Calculated properties

1. AgCd2AlSe4 (I-42m): Boltzmann equation in r2SCAN ratio of coherence conductivity κc to total lattice thermal conductivity κL at room temperature (BTE with the r2SCAN functional) 4.92 %, κL,max/κL,min at room temperature (r2SCAN, BTE) 1.03, smallest eigenvalue of the κL tensor at room temperature (r2SCAN-BTE) 1.90 W/m-K, mean phonon Γ/ω at room temperature (r2SCAN BTE) 3.46 %, r2SCAN direction-averaged lattice thermal conductivity κL at room temperature 1.92 W/m-K
2. Ra2Cu3O5 (Cmmm): r2SCAN+U computed EP at the smallest direct gap 0.23 eV, computed blueshift of the optical absorption onset from the electronic band gap 0.33 eV, refractive-index anisotropy at 589 nm 1.096, refractive index n (λ = 589 nm) 2.44
3. Cu2HgSiSe2S2 (C2): HSE06 hybrid DFT computed minimum direct energy gap 1.20 eV
4. pyrite-type MgSe2: AMSET without the carriers' screening of phonons (r2SCAN's bands fitted to HSE06's, with spin-orbit coupling) POP share of the total hole scattering rate at 600 K (pure crystal) 96 %, AMSET p-type PF_best/PF_worst at 600 K and the optimal doping for the best axis 1.0, doping-optimised p-type AMSET power factor along the most favourable axis at 600 K 19.9 μW/(cm K²), AMSET electrical conductivity at 600 K for a hole concentration of 10¹⁹ cm⁻³ 15 S/cm, AMSET carrier mobility at a p-type doping level of 10¹⁹ cm⁻³ and T = 600 K 10 cm²/(V s)
5. α-gallium oxide (R-3c): r2SCAN with independent particles and HSE06's gap, at long wavelengths static birefringence Δn (IPA) 0.027, n(0) (IPA) 1.92 [expt.: Ga2O3 (R-3c): refractive index = 2.01 (film, 269 nm, at 633 nm, spectroscopic ellipsometry)]
6. Co5Al3 (P4/mmm): r2SCAN, with independent particles k (film, λ = 193 nm) 1.92, real part of the film's complex refractive index at 193 nm 2.14, layer thickness d (OD = 3, λ = 193 nm) 55 nm
7. PbTaS2(0001) surface (P-6m2): r2SCAN meta-GGA specific surface energy 0.4 J/m2
8. BeB2C2 (Pmmn): r2SCAN meta-GGA density 2.33 g/cc, energy above the convex hull of competing phases 12 meV per atom, cohesive energy 6.43 eV/atom
9. TlCu2O2 (Imma): r2SCAN meta-GGA shear modulus 12 GPa, Young's modulus 33 GPa
10. Ta6Nb5Rh (Immm): DFT (PBEsol) E_form -0.1 eV/atom
11. ZrPdGe (Pnma): r2SCAN meta-GGA r.m.s. velocity on the Fermi surface 3.25 10⁵ m/s, plasma energy along the a direction 0.86 eV, plasma frequency along the b axis 1.11 eV, plasma energy along the c direction 0.83 eV
12. nickel stannate (R-3): r2SCAN+U bulk modulus B0 183 GPa
13. ZrCuGe (Pnma): G0W0@r2SCAN G0W0 electron lifetime at 2 eV 7.2 fs, G₀W₀ IMFP for 2 eV electrons 2.1 nm, G₀W₀ IMFP for 5 eV electrons 0.6 nm, τh at 2 eV (G₀W₀) 7.9 fs, hot-hole inelastic mean free path λh at 2 eV from one-shot GW 2.4 nm
14. SmFe4Al8 (I4/mmm): r2SCAN meta-GGA (remark: 4f levels left out) computed band gap 0.0 eV
15. MgCd3Se4 (P-43m): strained cells' levels (r2SCAN, without spin-orbit coupling) electron deformation potential 3.7 eV
16. Hf2ZrO (Cc): isotropic Eliashberg theory in r2SCAN Tc obtained from the isotropic Eliashberg equations with the r²SCAN functional 0.0 K